Computed values

LDA run on Cd3In2GaP3Se3 (space group Cm), at 2 GPa finished: volume = 24.4 Å³/atom
LDA run on cubic WTi3 (space group No. 223) finished: volume = 15.6 Å³/atom
HSE06 run on rock-salt SnSe finished: volume = 27.0 Å³/atom [measured: volume 27.27 Å³/atom (diffraction)]
LDA run on rock-salt ZnO, +1.5% uniaxial strain along [001] finished: volume = 9.3 Å³/atom [measured: unstrained ZnO (P63mc): volume 11.80 Å³/atom (diffraction)]
MACE-MPA-0 (machine-learned potential) run on orthorhombic Pd3La2 (space group No. 71) finished: volume = 23.2 Å³/atom
optB88-vdW run on cubic BiRuNb (space group No. 216) finished: volume = 21.2 Å³/atom
Tersoff (force field) run on cubic GaAs, +1.5% uniaxial strain along [001] finished: volume = 22.7 Å³/atom [measured: unstrained GaAs (F-43m): volume 22.59 Å³/atom (diffraction)]
LDA run on orthorhombic YSc2N3 (space group No. 59) finished: volume = 11.9 Å³/atom
GGA-PBEsol run on AlB2-type TaB2 (space group P6/mmm) finished: volume = 9.0 Å³/atom [measured: volume 8.98 Å³/atom (diffraction)]
HISS run on monoclinic ordered Mg1.5Zn0.5OS (space group No. 5) finished: volume = 15.9 Å³/atom
r²SCAN run on tetragonal HgCd2S2Te (space group No. 119) finished: volume = 28.6 Å³/atom
HSE06 run on tetragonal Cd2Rh (space group No. 123) finished: volume = 20.9 Å³/atom
HSE12s run on tetragonal AlCoIrSc (space group No. 119) finished: volume = 14.0 Å³/atom
rMS-RPBEl run on trigonal GeSi5C5Sn (space group No. 156), at 5 GPa finished: volume = 12.4 Å³/atom
AM05 run on TiPtSi (space group F-43m) finished: volume = 16.5 Å³/atom
LDA run on monoclinic NaK3Rb2F6 (space group No. 5) finished: volume = 18.1 Å³/atom
HSEsol run on hexagonal Co3YB2 (space group No. 191) finished: volume = 10.3 Å³/atom [measured: volume 11.18 Å³/atom (diffraction)]
r²SCAN run on orthorhombic AgY2Ge (space group No. 38) finished: volume = 24.2 Å³/atom
r²SCAN+rVV10 run on L12 PdCu3 (space group Pm-3m) finished: volume = 12.3 Å³/atom [measured: volume 12.56 Å³/atom (diffraction)]
MACE-MPA-0 (machine-learned potential) run on monoclinic Pb2Ge3C (space group No. 8) finished: volume = 24.2 Å³/atom
HSE06 run on rhombohedral CuGePSe (space group No. 160) finished: volume = 20.5 Å³/atom
GGA-PBEsol run on FrKI2 (space group R-3m), +3% biaxial strain in the (0001) plane finished: volume = 51.5 Å³/atom
optB88-vdW run on Pb3Cd2SeTe4 (space group R-3m) finished: volume = 31.3 Å³/atom
B1WC run on orthorhombic Mg3STe2 (space group No. 44) finished: volume = 29.0 Å³/atom